Simulation summary

the bcc Au(110) surface (11.5 Å film) was studied in PBEsol, where its work function Φ equals 5.27 eV. In experiments on Au (phase not stated), the work function is 5.16 eV ((110) face, recommended literature value). The (11-20) surface of WMoC2 (P-6m2) (4.3 Å film) was studied in r2SCAN, where its work function Φ equals 4.41 eV. Within PBE, the Ni2GaBi(100) surface (Pmn21) (8.1 Å film) is found to have a work function Φ of 4.34 eV. Within rev-vdW-DF2, a nanosheet of ordered Ti0.5Zr0.5Te2 (P2/m) (2 layers) is found to have a work function Φ of 5.11 eV. the ordered Sr0.5Ca0.5(101) surface (P4/mmm) (13.4 Å film) was studied in HSE06, where its work function Φ equals 2.72 eV. A nanosheet of NbSSe (P3m1) (4 layers) was studied in LDA (remark: doubtful), where its work function Φ equals 5.21 eV. Within PBEsol, the Sc2In2AlN5(100) surface (C2/m) (9.1 Å film) is found to have a work function Φ of 5.06 eV. The (010) surface of TiMo (Cmmm) (4.6 Å film) was studied in LDA, where its work function Φ equals 4.86 eV. Within vdW-DF-C09, a nanosheet of Ge2Al2S5 (P-3m1) (2 layers) (remark: doubtful) is found to have a work function Φ of 5.39 eV. The (100) surface of WPtPd (Imm2) (4.1 Å film) was studied in PBE, where its work function Φ equals 4.87 eV. Within RPBE, the CoNi2Si6(001) surface (Immm) (22.6 Å film) is found to have a work function Φ of 4.61 eV. the ordered Si2.5Ge1.5C(100) surface (I-4m2) (3.6 Å film) was studied in PBEsol, where its work function Φ equals 4.48 eV. Within r²SCAN+rVV10, the HfTiGe2Si2(110) surface (F222) (8.6 Å film) is found to have a work function Φ of 4.19 eV. Within PBEsol, the TiP-type ZrAs(11-20) surface (9.5 Å film) is found to have a work function Φ of 3.97 eV. the NiAs-type CrTe(11-20) surface (4.0 Å film) was studied in r2SCAN, where its work function Φ equals 4.33 eV. The (11-20) surface of AgAlTe2 (R-3m) (6.1 Å film) was studied in r2SCAN, where its work function Φ equals 4.49 eV. A (110)-cut slab of GaP (about 10 Å thick, with N for the outermost P) was studied in PBEsol, where its work function Φ equals 4.94 eV. the Pt2Si3(0001) surface (P63/mmc) (6.1 Å film) was studied in PBE, where its work function Φ equals 4.25 eV. Within PW91, the NiCu4(100) surface (C2/m) (3.6 Å film) is found to have a work function Φ of 4.79 eV. Within LDA, a (101) slab of khatyrkite (Al2Cu) (9.5 Å film) is found to have a work function Φ of 4.71 eV. Within r2SCAN, the TaAs2(100) surface (C2/m) (4.1 Å film) is found to have a work function Φ of 5.22 eV. Within LDA, a nanosheet of Ta2SnSe6 (C2/m) (1 layer) is found to have a work function Φ of 5.56 eV. A neutral S vacancy (next to 2 Hf and 1 Zr) in a sheet of HfZrS4 (36-atom cell) was studied in PBEsol, where its work function Φ equals 5.05 eV. Within PBE, the TiCo2Al(110) surface (P4/mmm) (8.3 Å film) is found to have a work function Φ of 4.50 eV. the Hf3CoPd2Ge3(010) surface (Amm2) (11.8 Å film) was studied in r2SCAN, where its work function Φ equals 3.65 eV. Within PBE, the ordered W0.5Mo0.5N(10-10) surface (P-3m1) (4.9 Å film) is found to have a work function Φ of 4.67 eV. Within PBEsol, a (100)-cut slab of Ba2PdO3 (about 10 Å thick, with Pb for the outermost Ba) is found to have a work function Φ of 4.11 eV. Within PBE, the NbRu2Al(110) surface (P4/mmm) (6.6 Å film) is found to have a work function Φ of 4.63 eV. A nanosheet of ordered CuSe0.5Te0.5 (Pmm2) (1 layer) was studied in r²SCAN+rVV10 (remark: doubtful), where its work function Φ equals 5.32 eV. Within LDA, a nanosheet of ReWS4 (Pm) (1 layer) is found to have a work function Φ of 4.63 eV. Within r2SCAN, a nanosheet of graphite (C) (P63/mmc) (5 layers) (remark: doubtful) is found to have a work function Φ of 4.37 eV. As measured, C (graphene, P63/mmc) has a work function of 4.5 eV (monolayer, UPS). The (001) surface of CoAl (C2/m) (11.6 Å film) was studied in PBEsol, where its work function Φ equals 4.45 eV.